Calculated properties

rhombohedral ZnCd₃TeSe₃ in #160 was studied in HSE06 hybrid DFT, where its calculated bandgap equals 1.68 eV.
Within HSE06@PBE, a sheet of monoclinic In₂SeS in #8 (thickness of 3 layers) is found to have a calculated bandgap of 2.28 eV.
Within DFT (PBE), tetragonal Ag₃ClF₂ in #139 is found to have a calculated bandgap of 0.17 eV.
Within GLLB-SC, a sheet of δ-GaSe in #186 (thickness of 2 layers) is found to have a calculated bandgap of 2.60 eV. In the lab, GaSe (P63mc) shows a band gap of 2.3 eV (film, 3 layers, 77 K, scanning tunnelling spectroscopy).
A (001) film of W₂Mo (around 14 angstroms thick, outermost tungsten swapped out for niobium) was studied in r2SCAN meta-GGA, where its calculated bandgap equals 0.00 eV.
Within r²SCAN+D4, a sheet of monoclinic In₄TeSeS₂ in #6 (thickness of 2 layers) is found to have a calculated bandgap of 1.32 eV.
Within DFT (PBEsol), the rhombohedral Sr₂OS(112̄0) surface in #166 (7.8 Å thick layer) is found to have a calculated bandgap of 2.29 eV.
Within DFT (PBEsol), the orthorhombic CV₂(0 1 0) surface in #60 (8.5 Å thick layer) is found to have a calculated bandgap of 0.00 eV. Experiment gives bulk VC0.5 (alloy, orthorhombic, Pbcn) a band gap of 0 eV (a metal, no gap).
rhombohedral SnSi₃ in #160 was studied in RPBE, where its calculated bandgap equals 0.21 eV.
A (11-20) film of NbSiC₂ (film thickness ~8 Å) was studied in DFT (PBE), where its calculated bandgap equals 0.00 eV.
Within DFT-LDA, the (010) surface of NbMo in Cmmm (4.5 Å film) is found to have a calculated bandgap of 0.00 eV.
Within HSE06@PBE, rock-salt PbSe is found to have a calculated bandgap of 0.75 eV. In experiments on it, the band gap is 0.27 eV (powder, diffuse reflectance).
Within HSE06@PBE, the (010) surface of SnSiO4 in Cmmm (16.1 Å film) is found to have a calculated bandgap of 3.23 eV.
orthorhombic Ga₂Al₃ in #71 was studied in AM05, where its calculated bandgap equals 0.00 eV.
orthorhombic SiO₂ in #33 was studied in HSE06@PBE, where its calculated bandgap equals 7.54 eV. In the lab, SiO2 (quartz, P3121) shows a band gap of 9.0 eV (approximate).
Within HSE06 hybrid DFT, the (100) surface of Si3Ge2Sn in Imm2 (6.1 Å film, hydrogen-capped) is found to have a calculated bandgap of 1.79 eV.
triclinic Hf₂Sn₂TeS₃Se₄ in #1 was studied in r2SCAN meta-GGA, where its calculated bandgap equals 1.09 eV.
the hexagonal Li₃Bi(0001) surface in #194 (16.9 Å thick layer) was studied in HSE06 hybrid DFT, where its calculated bandgap equals 1.06 eV. When bulk Li3Bi (Fm-3m) is measured, the band gap is 0.7 eV (thermal gap).
The (100) surface of AlGaAs2 in P-4m2 (14.3 Å film) was studied in HSE06@PBE, where its calculated bandgap equals 1.51 eV.
cubic GaH₃ in #227 was studied in DFT (PBE), where its calculated bandgap equals 0.32 eV.
Within r2SCAN meta-GGA, trigonal BeZn₂S₂Se in #156 is found to have a calculated bandgap of 2.68 eV.
ScGaO3 in R3c was studied in mBJ, where its calculated bandgap equals 5.53 eV.
Cs4Mg2SbAsI2 in P1 was studied in HSE03, where its calculated bandgap equals 1.77 eV.
Within DFT (PBE), the trigonal Mg₂ZnO₃(101̄0) surface in #164 (5.2 Å thick layer) is found to have a calculated bandgap of 1.42 eV.